Compound	Symmetry	Case	measured	Theory	Result
cubic WCl6	Im-3m, no. 229	(001) plane strained biaxially by +1%	unstrained WCl6 (phase not stated): density 3.52 g/cm³ (hexagonal)	r²SCAN+rVV10	volumetric mass density 2.715 g cm⁻³; mean nearest-neighbor separation 2.290 Å; shortest W–neighbor distance in the first coordination shell 2.288 Å; maximum distance from W to its first-shell neighbors 2.291 Å; lattice strain Δd/d0 of the (001) planes 0.096 %
HgGaSSe	R3m	-	-	r²SCAN+D3(BJ)	volumetric mass density 6.649 g cm⁻³; mean nearest-neighbor separation 2.490 Å; a-axis lattice constant 3.733 Å; cell length c 47.33 Å; ⟨dNN⟩ (Hg site, 4-fold coordination) 2.600 Å
wurtzite AlAs	P6_3mc, no. 186	-	AlAs (F-43m): density 3.7 g/cm³	GGA-PBE	volumetric mass density 3.593 g cm⁻³; mean nearest-neighbor separation 2.480 Å; a-axis lattice constant 4.045 Å; cell length c 6.647 Å; ⟨dNN⟩ (Al site, 4-fold coordination) 2.482 Å
antifluorite Mg2Pb	-	under uniaxial strain of +1% in the [110] direction	unstrained Mg2Pb (antifluorite, Fm-3m): density 5.1 g/cm³	GGA-PBEsol	volumetric mass density 5.311 g cm⁻³; mean nearest-neighbor separation 2.955 Å; shortest Mg–neighbor distance in the first coordination shell 2.955 Å; maximum distance from Mg to its first-shell neighbors 2.969 Å; mean transverse normal strain -0.271 %
trigonal Ga2PAs	P3m1, no. 156	P3m1-ordered, unlike-pair fraction 33%	-	r²SCAN	volumetric mass density 4.747 g cm⁻³; mean nearest-neighbor separation 2.387 Å; a-axis lattice constant 3.930 Å; cell length c 19.25 Å
monoclinic Ni3Pd	C2/m, no. 12	-	-	GGA-PBEsol	volumetric mass density 10.18 g cm⁻³; mean nearest-neighbor separation 2.473 Å; a-axis lattice constant 8.785 Å; b lattice parameter 5.078 Å; cell length c 4.378 Å; lattice parameter β (conventional cell) 109.3 °
tetragonal Re2AgZn	P4/mmm, no. 123	-	-	r²SCAN	volumetric mass density 15.08 g cm⁻³; mean nearest-neighbor separation 2.611 Å; a-axis lattice constant 2.611 Å; cell length c 8.815 Å; ⟨dNN⟩ (Zn site, 8-fold coordination) 2.702 Å
NdFeCuSi3	P-6m2	-	-	GGA-PBE	volumetric mass density 6.421 g cm⁻³; mean nearest-neighbor separation 2.527 Å; a-axis lattice constant 5.177 Å; cell length c 3.876 Å; ⟨dNN⟩ (Cu site, 6-fold coordination) 2.468 Å
half-Heusler ScPtSb	-	-	a = 6.312 Å (powder)	GGA-PBE	volumetric mass density 9.205 g cm⁻³; mean nearest-neighbor separation 2.768 Å; a-axis lattice constant 6.391 Å; ⟨dNN⟩ (Sc site, 4-fold coordination) 2.768 Å
tetragonal MoVB2	I4_1md, no. 109	-	-	GGA-PBE	volumetric mass density 7.171 g cm⁻³; mean nearest-neighbor separation 2.057 Å; a-axis lattice constant 3.066 Å; cell length c 16.61 Å; ⟨dNN⟩ (V site, 6-fold coordination) 2.269 Å
rhombohedral KBiTe2	R-3m, no. 166	-	-	GGA-PBE	volumetric mass density 5.492 g cm⁻³; mean nearest-neighbor separation 3.283 Å; a-axis lattice constant 4.596 Å; cell length c 24.96 Å; ⟨dNN⟩ (K site, 6-fold coordination) 3.576 Å
cubic MgZnGa4O8	F-43m, no. 216	(110) plane strained biaxially by +2.4%	-	GGA-PBE	volumetric mass density 5.278 g cm⁻³; mean nearest-neighbor separation 2.021 Å; shortest Mg–neighbor distance in the first coordination shell 2.007 Å; maximum distance from Mg to its first-shell neighbors 2.036 Å; lattice strain Δd/d0 of the (110) planes -1.582 %
tetragonal CaSnCuO3	P4mm, no. 99	-	-	rev-vdW-DF2	volumetric mass density 5.008 g cm⁻³; mean nearest-neighbor separation 2.098 Å; a-axis lattice constant 3.923 Å; cell length c 11.65 Å; ⟨dNN⟩ (Cu site, 4-fold coordination) 1.983 Å
trigonal GaAlN2	P3m1, no. 156	-	-	GGA-PBE	volumetric mass density 4.623 g cm⁻³; mean nearest-neighbor separation 1.922 Å
rhombohedral KNbO3	-	-	KNbO3 (Amm2): density 4.64 g/cm³ (298 K)	GGA-PBEsol	volumetric mass density 4.654 g cm⁻³; mean nearest-neighbor separation 2.070 Å; a-axis lattice constant 5.658 Å; cell length c 6.949 Å; ⟨dNN⟩ (K site, 6-fold coordination) 2.791 Å
tetragonal YFe2B2	I4/mmm, no. 139	-	a = 3.546 Å (ThCr2Si2 type, 298 K)	GGA-PBE	volumetric mass density 6.011 g cm⁻³; mean nearest-neighbor separation 2.190 Å; a-axis lattice constant 3.609 Å; cell length c 9.426 Å; ⟨dNN⟩ (Y site, 16-fold coordination) 2.964 Å
TiMoN2	P-6m2	-	-	GGA-PBE	volumetric mass density 7.178 g cm⁻³; mean nearest-neighbor separation 2.143 Å; a-axis lattice constant 2.872 Å; cell length c 22.26 Å
rhombohedral Ga2SeTe2	R-3m, no. 166	-	-	rev-vdW-DF2	volumetric mass density 6.281 g cm⁻³; mean nearest-neighbor separation 2.755 Å; a-axis lattice constant 4.000 Å; cell length c 27.11 Å; ⟨dNN⟩ (Ga site, 6-fold coordination) 2.792 Å
inverse perovskite Sr3SnO	-	-	density 4.78 g/cm³ (perovskite type), a = 5.139 Å (cubic antiperovskite, single crystal, literature diffraction value)	GGA-PBE	volumetric mass density 4.771 g cm⁻³; mean nearest-neighbor separation 2.800 Å; a-axis lattice constant 5.172 Å; ⟨dNN⟩ (Sr site, 2-fold coordination) 2.586 Å
wurtzite AlN	P63mc	-	density 3.25 g/cm³ (ceramic), a = 3.112, c = 4.98 Å	GGA-PBE	volumetric mass density 3.201 g cm⁻³; mean nearest-neighbor separation 1.902 Å; a-axis lattice constant 3.129 Å; cell length c 5.016 Å; ⟨dNN⟩ (N site, 4-fold coordination) 1.905 Å
tetragonal SnO2	P4_2/nmc, no. 137	-	SnO2 (P42/mnm): density 6.99 g/cm³	LDA	volumetric mass density 7.517 g cm⁻³; mean nearest-neighbor separation 2.026 Å; a-axis lattice constant 3.537 Å; cell length c 5.322 Å; ⟨dNN⟩ (Sn site, 4-fold coordination) 2.026 Å
HfZr2TiS8	P-42m	-	-	GGA-PBE	volumetric mass density 4.565 g cm⁻³; mean nearest-neighbor separation 2.457 Å; a-axis lattice constant 6.270 Å; cell length c 6.155 Å; mean first-shell distance at the S site 2.520 Å
cubic ScPb2BiS6	Fm-3m, no. 225	-	-	GGA-PBEsol	volumetric mass density 5.737 g cm⁻³; mean nearest-neighbor separation 2.667 Å; a-axis lattice constant 9.988 Å; ⟨dNN⟩ (Bi site, 6-fold coordination) 2.559 Å
tetragonal La2NiAl8	P4/mmm, no. 123	-	-	GGA-PBE	volumetric mass density 4.173 g cm⁻³; mean nearest-neighbor separation 2.832 Å; a-axis lattice constant 4.368 Å; cell length c 11.52 Å; ⟨dNN⟩ (Ni site, 8-fold coordination) 2.550 Å
Ir2Pt2AlAs	P4mm	-	-	GGA-PBEsol	volumetric mass density 15.78 g cm⁻³; mean nearest-neighbor separation 2.422 Å; a-axis lattice constant 3.891 Å; cell length c 6.094 Å; mean first-shell distance at the Pt site 2.391 Å
tetragonal FeS	P4/nmm, no. 129	-	density 4.3 g/cm³ (mackinawite, natural mineral, minor Ni, calculated from X-ray cell), a = 3.675, c = 5.03 Å (mackinawite, sulfur-deficient FeS1-x, x 0.04-0.07)	rev-vdW-DF2	volumetric mass density 4.607 g cm⁻³; mean nearest-neighbor separation 2.165 Å; a-axis lattice constant 3.572 Å; cell length c 4.967 Å; ⟨dNN⟩ (S site, 4-fold coordination) 2.165 Å
B2 CoAl	Pm-3m	-	density 6.04 g/cm³, a = 2.86 Å	GGA-PBEsol	volumetric mass density 6.345 g cm⁻³; mean nearest-neighbor separation 2.444 Å; a-axis lattice constant 2.823 Å; ⟨dNN⟩ (Co site, 8-fold coordination) 2.444 Å
tetragonal Fe2PtPd	P4/mmm, no. 123	ferromagnetic (100) planes stacked antiferromagnetically	-	GGA-PBE	volumetric mass density 12.36 g cm⁻³; mean nearest-neighbor separation 2.676 Å
Ti2Ga	P63/mmc	-	a = 4.51, c = 5.5 Å (B8_2)	GGA-PBEsol	volumetric mass density 5.870 g cm⁻³; mean nearest-neighbor separation 2.622 Å; a-axis lattice constant 4.479 Å; cell length c 5.388 Å; mean first-shell distance at the Ti site 2.841 Å
tetragonal Hf3WO8	P-4m2, no. 115	-	-	GGA-PBEsol	volumetric mass density 11.11 g cm⁻³; a-axis lattice constant 3.558 Å; cell length c 10.00 Å
cubic SrCaHf2O6	Fm-3m, no. 225	-	-	GGA-PBEsol	volumetric mass density 7.122 g cm⁻³; mean nearest-neighbor separation 2.207 Å; a-axis lattice constant 8.151 Å; ⟨dNN⟩ (Hf site, 6-fold coordination) 2.038 Å
tetragonal In2ScAlN4	I-4, no. 82	-	-	r²SCAN	volumetric mass density 5.352 g cm⁻³; mean nearest-neighbor separation 1.995 Å; a-axis lattice constant 4.802 Å; cell length c 9.621 Å; ⟨dNN⟩ (Sc site, 4-fold coordination) 2.097 Å